* GeSi3 (Cmcm, orthorhombic), -2.25% biaxial strain parallel to (001), zero out-of-plane strain: evGW@r2SCAN calculated energy band gap 0.85 eV
* SiSn (P-6m2, hexagonal), under 1 GPa pressure: HSE calculated energy band gap 0.71 eV
* HP-bismuth oxide (P31c, trigonal), under biaxial strain of -1.6% in the (0001) plane: HSE calculated energy band gap 2.70 eV [experiment: unstrained Bi2O3 (P21/c): band gap = 2.8 eV (approximate)]
* Cd2SeTe (I-42d, tetragonal): HSE calculated energy band gap 1.43 eV
* nickel mercury antimonide Ni4HgSb (C2/m, monoclinic): DFT-LDA calculated energy band gap 0.00 eV
* sodium cadmium bromide Na2CdBr4 (Cmmm, orthorhombic): r2SCANh calculated energy band gap 4.45 eV
* ZnCd3S3Te (P3m1, trigonal), under biaxial strain of +3% in the (0001) plane: HSE calculated energy band gap 0.79 eV
* AlIn2P2As (Cm, monoclinic): sX-LDA calculated energy band gap 1.15 eV
* orthorhombic bismuth selenide: DD-r2SCANH calculated energy band gap 1.51 eV [experiment: Bi2Se3 (rhombohedral, R-3m): band gap = 0.3 eV (single crystal)]
* calcium zinc oxysulfide (CaZnOS) (P63mc, hexagonal): LDA+U calculated energy band gap 2.74 eV [experiment: band gap = 4.27 eV (powder, diffuse reflectance)]
* SnCSi (Imm2, orthorhombic), under biaxial strain of +1.2% in the (001) plane: HSE calculated energy band gap 0.00 eV
* WMoSc2Mg2O8 (C2/m, monoclinic), under 15 GPa pressure: GGA-PBEsol (remark: not the ground state; doubtful) calculated energy band gap 0.00 eV
* silver hafnium iodide Ag2HfI6 (R-3, rhombohedral): evGW0@r2SCAN calculated energy band gap 2.96 eV
* strontium titanate (SrTiO3) (R-3, rhombohedral): HSE calculated energy band gap 5.40 eV [experiment: SrTiO3 (cubic perovskite, Pm-3m): band gap = 3.3 eV (indirect, approximate)]
* Sc4GeO8 (C2/m): r2SCANh calculated energy band gap 4.92 eV
* RbIrTe2 (P63/mmc): GGA-PBEsol calculated energy band gap 0.73 eV
* osmium tetroxide (OsO4) (I-42m, tetragonal), under 6 GPa pressure: rVV10 (remark: doubtful: two programs disagree under rVV10) calculated energy band gap 2.52 eV
* scandium indium aluminum nitride ScInAlN3 (P3m1, trigonal), under 4 GPa pressure: HSE calculated energy band gap 2.88 eV
* Pb2TeBr2 (R-3m, rhombohedral), in the unit cell of Pb2SeBr2: HSE calculated energy band gap 2.31 eV
* magnesium copper phosphide MgCu4P2 (P42/mnm, tetragonal), -2.4% biaxial strain parallel to (001), zero out-of-plane strain: HSE03 calculated energy band gap 0.00 eV
* copper yttrium gallium sulfide Cu2YGaS4 (I-4, tetragonal): DFT-LDA calculated energy band gap 1.41 eV
* pyrochlore lutetium titanate, uniaxial [001] strain of +0.5%: r²SCAN calculated energy band gap 3.07 eV
* Al3As2Sb (I-4m2, tetragonal), under 4 GPa pressure: rSCAN calculated energy band gap 1.39 eV
* SrCaAg4 intermetallic (Cm, monoclinic): AM05 calculated energy band gap 0.00 eV
* potassium barium antimonide KBaSb (F-43m, cubic): DD-r2SCANH calculated energy band gap 2.21 eV
* HgCd4Se2Te3 (Imm2, orthorhombic): r2SCAN0 calculated energy band gap 1.81 eV
* Ga3InP3Sb (R3m, rhombohedral): HISS calculated energy band gap 0.73 eV
* beryllium hydride (BeH2) (I-42d, tetragonal), uniaxial [100] strain of -3.6%: HSE calculated energy band gap 5.81 eV
* TaCa4SbN6 (C2, monoclinic): r2SCAN+SOC calculated energy band gap 1.73 eV
* Mg2NH (R-3m): TASK calculated energy band gap 2.26 eV
* vanadium iron scandium nitride VFe2ScN (P4/mmm, tetragonal): r²SCAN calculated energy band gap 0.00 eV
* TiMoAl2 (Imm2): r2SCAN+D3(BJ)-ATM calculated energy band gap 0.00 eV